Computed values

According to PET-OMat-S (machine-learned potential), Ta2NbSi6 [No. 21] has a volume of 14.7 Å3/atom.

At the HSE06 level, antiperovskite Sr3SnO (-0.8% [001] uniaxial strain) shows a volume of 27.1 Å3/atom.

At the r²SCAN-L level, purple plague (AuAl2) [Fm-3m] (-1.5% biaxial strain in the (111) plane) shows a volume of 17.9 Å3/atom. When unstrained AuAl2 (Fm-3m) is measured, the volume is 18.00 Å³/atom (diffraction).

According to r2SCAN, IrIn6 [No. 123] has a volume of 24.0 Å3/atom.

According to PBEsol, Rh4Bi4Se3S [No. 146] has a volume of 20.3 Å3/atom.

At the HISS level, In2Sc5TiAg4 [No. 139] shows a volume of 20.8 Å3/atom.

According to LDA, Ta5Cr [No. 123] has a volume of 16.2 Å3/atom.

At the r²SCAN+rVV10 level, Pb5Se3Te2 [No. 71] (at 2 GPa) shows a volume of 29.9 Å3/atom.

According to PET-OMAD-S+D3(BJ) (machine-learned potential), In2GaAlSb4 [No. 160] has a volume of 30.5 Å3/atom.

At the rVV10 level, STe2 [No. 69] shows a volume of 31.2 Å3/atom.

According to r²SCAN+rVV10, CdI2-type SiS2 [No. 164] has a volume of 18.3 Å3/atom. Measurements on SiS2 (I-42d) find a volume of 21.34 Å³/atom (diffraction).

According to MACE-MPA-0+D3(BJ) (machine-learned potential), AgAlCOCl4 [P-1] has a volume of 25.3 Å3/atom.

At the Hartree-Fock level, BSi2As [No. 122] shows a volume of 16.8 Å3/atom.

According to r2SCAN, MgPb3S2Se2 [No. 166] has a volume of 25.7 Å3/atom.

According to PET-OMat-S (machine-learned potential), Sc2RuAg2 [I4/mmm] has a volume of 18.1 Å3/atom.

According to r2SCAN, Rb3KS2 [No. 115] has a volume of 37.8 Å3/atom.